Calculated properties

At the HSE06+D3(BJ) level, CaMnAs [#129] (remark: doubtful: it includes the strain energy of another functional's geometry) shows a formation enthalpy of -0.8 eV atom⁻¹. At the LDA level, TaPdCu [#187] shows a formation enthalpy of -0.2 eV atom⁻¹. According to r²SCAN+D4, Ga₂TeS [#186] has a formation enthalpy of -0.5 eV atom⁻¹. At the LDA level, Ti₃In [#139] (remark: doubtful: it includes the strain energy of another functional's geometry) shows a formation enthalpy of -0.2 eV atom⁻¹. According to LDA, pyrite-type MgSe₂ (remark: doubtful: it includes the strain energy of another functional's geometry) has a formation enthalpy of -0.9 eV atom⁻¹. At the HSE06 level, MgZrN2 [I41/amd] shows a formation enthalpy of -1.5 eV atom⁻¹. According to PBEsol, cotunnite HfO2 [Pnma] has a formation enthalpy of -3.5 eV atom⁻¹. Experiment gives HfO2 (phase not stated) a formation enthalpy of -1118 kJ/mol (298 K). At the r2SCAN level, fluorite-type LaH₂ shows a formation enthalpy of -0.7 eV atom⁻¹. Experimentally, it has a formation enthalpy of -207.5 kJ/mol, or -0.7169 eV/atom.